According to DFT (PBE), TiVO3 (R-3) (remark: not the ground state) has a mean atomic volume of 10 Å³ per atom. According to DFT (PBE), RuCu3 (R-3m) has a mean atomic volume of 13 Å³ per atom. As measured, ZnTe (F-43m) has a volume of 28.22 Å³/atom (diffraction). At the PET-OMat-S (machine-learned potential) level, rock-salt ZnTe (Fm-3m) shows a mean atomic volume of 24 Å³ per atom. Experimentally, unstrained Cu2ZnSnS4 (I-4) has a volume of 20.02 Å³/atom (293 K, diffraction). According to DFT (PBE), Cu2ZnSnS4 (I-42m) (-3% uniaxial strain along [001]) has a mean atomic volume of 20 Å³ per atom. At the rev-vdW-DF2 level, WVSeTe3 (P3m1) (+1.2% equibiaxial strain in (0001)) shows a mean atomic volume of 24 Å³ per atom. At the DFT (PBE) level, Li2NbTaO6 (R3) shows a mean atomic volume of 12 Å³ per atom. In the lab, unstrained MgAg (Pm-3m) shows a volume of 17.64 Å³/atom (diffraction). According to DFT (PBE), B2 MgAg (Pm-3m) (-1.5% biaxial strain in the (001) plane) has a mean atomic volume of 18 Å³ per atom. According to DFT (PBEsol), ordered Al0.75In0.25 (I4/mmm) (+1% equibiaxial strain in (001)) (remark: doubtful: the k-mesh, or the interpolation on it, may be too coarse) has a mean atomic volume of 19 Å³ per atom. According to DFT (PBEsol), B5N3P2 (R3m) has a mean atomic volume of 8 Å³ per atom. At the DFT (PBE) level, cristobalite-like germanium(IV) selenide (I-42d) shows a mean atomic volume of 29 Å³ per atom. At the DFT (PBEsol) level, Sn2GeSiO8 (P1) shows a mean atomic volume of 10 Å³ per atom. In the lab, unstrained Si (Ia-3) shows a volume of 18.26 Å³/atom (diffraction). According to PET-MAD-S 1.6 (machine-learned potential), elemental silicon (Ia-3) (-1.5% equibiaxial strain in (001)) has a mean atomic volume of 18 Å³ per atom. In experiments on unstrained NaSn2As2 (R-3m), the volume is 25.55 Å³/atom (diffraction). According to DFT (PBEsol), NaSn2As2 (R-3m) (-0.5% equibiaxial strain in (0001)) has a mean atomic volume of 25 Å³ per atom. As measured, unstrained SiO2 (P6222) has a volume of 13.23 Å³/atom (diffraction). According to non-SCC DFTB (tight binding), silicon dioxide (P6_222) (-1.5% equibiaxial strain in (0001)) has a mean atomic volume of 13 Å³ per atom. At the PBE+U level, BaLaNi3O7 (Cm) shows a mean atomic volume of 15 Å³ per atom. In the lab, unstrained Si3N4 (P63/m) shows a volume of 10.40 Å³/atom (295 K, diffraction). According to PET-OMat-S (machine-learned potential), beta-trisilicon tetranitride ([0001] axis strained uniaxially by +0.75%) has a mean atomic volume of 11 Å³ per atom. According to r2SCAN meta-GGA, CdBe4S3Se2 (R3m) has a mean atomic volume of 17 Å³ per atom. At the DFT (PBE) level, Mg7MnAs4 (P-42m) (at 1 GPa) shows a mean atomic volume of 23 Å³ per atom. According to DFT (PBE), In2GaAlSb4 (Cm) has a mean atomic volume of 33 Å³ per atom. At the PET-MAD-S 1.6 (machine-learned potential) level, Sn3SSe2 (Immm) shows a mean atomic volume of 27 Å³ per atom. At the r2SCAN meta-GGA level, VW2MoSi8 (P2/m) (-1% equibiaxial strain in (010)) shows a mean atomic volume of 13 Å³ per atom. At the SevenNet-0 (machine-learned potential) level, Bi3AlO6 (Imm2) shows a mean atomic volume of 15 Å³ per atom. At the DFT-LDA level, ordered Ga0.8Al0.2N (I-4m2) shows a mean atomic volume of 11 Å³ per atom. At the DFT (PBEsol) level, Li2AgF6 (P-421m) shows a mean atomic volume of 12 Å³ per atom. At the PET-MAD-S 1.6 (machine-learned potential) level, GeSi2C2Sn (P3m1) (+2.4% biaxial strain in the (0001) plane) shows a mean atomic volume of 16 Å³ per atom. As measured, unstrained ZnSiO3 (C2/c) has a volume of 11.05 Å³/atom (diffraction). According to PET-OMat-S (machine-learned potential), ZnSiO3 (C2/m) (-1.5% uniaxial strain along [010]) has a mean atomic volume of 10 Å³ per atom. At the PET-OMat-S (machine-learned potential) level, Co4AlSiO8 (F-43m) shows a mean atomic volume of 10 Å³ per atom. At the DFT (PBEsol) level, HfZr2TiSe8 (R3m) (at 4 GPa) shows a mean atomic volume of 20 Å³ per atom. At the r2SCAN meta-GGA level, B2NP (R3m) shows a mean atomic volume of 9 Å³ per atom. Measurements on Mg2Si (Fm-3m) find a volume of 21.34 Å³/atom (diffraction). According to SevenNet-l3i5 (machine-learned potential), Mg2Si (Fm-3m) has a mean atomic volume of 21 Å³ per atom. At the DFT (PBE) level, TaSbS5 (I4mm) shows a mean atomic volume of 38 Å³ per atom. At the DFT (PBE) level, Cu2Co2AsSb (P4mm) ([110] axis strained uniaxially by -0.75%) shows a mean atomic volume of 15 Å³ per atom.